Simulation summary

At the r2SCAN+rVV10 level, F22 O4 Te5 (I41/a, No. 88) shows a volume per atom of 14.0 Å³ per atom. When it is measured, the volume is 15.81 Å³/atom (diffraction).

According to r2SCAN+rVV10, the (100) surface plane of hafnon (HfSiO4) (against: Si) has a depth of the valence band maximum below the vacuum level in semilocal DFT of 8.33 eV and an electron affinity χ from a semilocal functional of 2.31 eV.

At the a fit to the RPA's screening (on r2SCAN's bands) level, chalcopyrite AgGaS2 (I-42d) shows a range-separation parameter μ of 1.28 Å⁻¹.

At the r2SCAN+rVV10 level, As3 Rb2 (Fmmm, No. 69) (anion: As) shows a hydrolysis reaction energy ΔE for AsH3 generation of -0.22 eV per H₂O.

At the DFT (r2SCAN) level, Ga1 La1 Te2 (P21/m, No. 11) shows a volumetric mass density of 6.44 g/cc, an energy above the lowest-energy combination of other phases of 39 meV per atom and an E_coh per atom of 4.08 eV per atom.

At the DFT (r2SCAN) level, F1 Ga1 O1 (Pmn21, No. 31) shows a self-trapping energy of the hole polaron of 0.81 eV and an ε_STH − ε_VBM of 2.27 eV.

At the DFT (r2SCAN) level, Co6 Fe1 Ga3 (P21/m, No. 11) shows a theoretical Eg of 0.00 eV.

At the DFT (r2SCAN) level, La6 O12 U1 (R-3, No. 148) shows a volume per atom of 16.7 Å³ per atom. Experiment gives it a volume of 16.62 Å³/atom (diffraction).